{"formula": "Ti3Al3C5", "sg": "P63/mmc", "xc": "r2SCAN", "ΔHf [eV/atom]": -0.65}
{"formula": "K2WCl6", "sg": "Fm-3m", "case": "+1% biaxial strain in the (001) plane", "xc": "MS2", "electronic DOS in a window of about ±0.2 eV centered on the Fermi energy [states/eV per atom]": 1.189}
{"formula": "GaCrS₂Cl₂", "case": "two-dimensional (2D) nanosheet", "xc": "PBEsol", "remark": "doubtful", "ionization potential (IP) [eV]": 5.94}
{"formula": "Ta2O5", "sg": "Cmmm", "case": "+2% uniaxial strain along [010]", "experiment": "unstrained Ta2O5 (Pmmm): volume = 12.73 Å³/atom (diffraction)", "xc": "PBE", "mean atomic volume [A^3/atom]": 14.3}
{"formula": "hexagonal ordered MnSe₀.₅Te₀.₅", "sg": "P6̄m2", "xc": "LDA", "remark": "without LO-TO splitting", "highest Γ-point phonon frequency [1/cm]": 196}
{"formula": "ZrO2", "sg": "Pca21", "xc": "LDA", "mh* (harmonic average over directions) [m0]": 1.892}
{"formula": "rhombohedral ordered Mg₀.₅Cd₀.₅S", "sg": "R3̄m", "case": "-0.8% uniaxial strain along [11-20]", "xc": "PBE", "lowest q = 0 optical phonon frequency ν_opt (minus sign if imaginary) [1/cm]": 106.7, "relative permittivity εr (electronic contribution, averaged over directions)": 6.881, "directionally averaged long-wavelength refractive index": 2.623}
{"formula": "rhombohedral Al₇Au₃Lu", "sg": "R3̄c", "experiment": "volume = 17.52 Å³/atom (diffraction)", "xc": "PET-OMat-S (machine-learned potential)", "mean atomic volume [A^3/atom]": 17.9}
{"formula": "orthorhombic Al₃LuLa₂O₉", "sg": "Cmmm", "xc": "r2SCAN", "unit-cell parameter a [angstrom]": 5.298, "cell parameter along the b axis [angstrom]": 15.87, "c lattice constant [angstrom]": 3.741, "ρ_calc [g cm⁻³]": 7.156, "mean nearest-neighbor separation [angstrom]": 2.015, "shortest bond length from Al to its first coordination sphere [angstrom]": 1.860}
{"formula": "B2 RhAl", "sg": "Pm-3m", "case": "at 2.5 GPa", "xc": "PET-MAD-S 1.6 (machine-learned potential)", "mean atomic volume [A^3/atom]": 13.1}
{"formula": "zinc-blende CdS", "sg": "F-43m", "experiment": "CdS (P63mc): hole mass = 0.81 m_e (300 K)", "xc": "GLLB-SC", "mh* (harmonic average over directions) [m0]": 0.378}
{"formula": "orthorhombic NbWCN", "sg": "Pmm2", "case": "on the lattice of TaNbCN", "xc": "PBE", "electronic DOS in a window of about ±0.2 eV centered on the Fermi energy [states/eV per atom]": 0.126}
{"formula": "orthorhombic Zn₂MgO₃", "sg": "Imm2", "case": "+2% biaxial strain in the (001) plane", "xc": "SevenNet-l3i5 (machine-learned potential)", "E_strained − E_unstrained [meV/atom]": 2.768, "mean in-plane normal stress in the tension-positive convention [GPa]": 1.752}
{"formula": "tetragonal W₄BO", "sg": "I4̄m2", "xc": "PET-MAD-S 1.6 (machine-learned potential)", "remark": "without LO-TO splitting", "highest Γ-point phonon frequency [1/cm]": 732}
{"formula": "hexagonal LaBr3", "sg": "P63/m", "case": "+2.4% biaxial strain in the (0001) plane", "experiment": "unstrained LaBr3 (P63/m): volume = 30.98 Å³/atom (diffraction)", "xc": "CHGNet 0.3.0 (machine-learned potential)", "mean atomic volume [A^3/atom]": 33.3}
{"formula": "tetragonal ordered Sn₀.₅Ge₀.₂₅Si₀.₂₅O₂", "sg": "I4̄", "xc": "HSE06@PBE", "calculated Eg [eV]": 2.98}
{"formula": "Sn₂GeMgO₄", "case": "two-dimensional (2D) nanosheet", "xc": "r2SCAN+rVV10", "effective mass of electrons [m0]": 1.49}
{"formula": "tetragonal ordered PbHf₀.₅Zr₀.₅O₃", "sg": "P4/mmm", "case": "at 8 GPa", "xc": "PBE", "volume strain εV [%]": -4.399}
{"formula": "orthorhombic AlCsOS", "sg": "Pmm2", "xc": "PW91", "remark": "doubtful: it includes the strain energy of another functional's geometry", "ΔHf [eV/atom]": -1.59}
{"formula": "orthorhombic FeMnP₂", "sg": "Pmc2₁", "xc": "r2SCAN", "calculated Eg [eV]": 0.00}
{"formula": "Ge3SiC", "sg": "R3m", "case": "-2% uniaxial strain along [0001]", "xc": "GFN1-xTB (tight binding)", "mean atomic volume [A^3/atom]": 19.3}
{"formula": "orthorhombic AlGaInP₃", "sg": "Imm2", "xc": "GFN1-xTB (tight binding)", "bulk modulus B [GPa]": 72}
{"formula": "Ti3SiO8", "sg": "C2/m", "xc": "PBE", "⟨dNN⟩ (Ti site, 6-fold coordination) [angstrom]": 1.970}
{"formula": "YTlNi2F8", "sg": "I422", "xc": "PBE+U", "mean atomic volume [A^3/atom]": 15.2}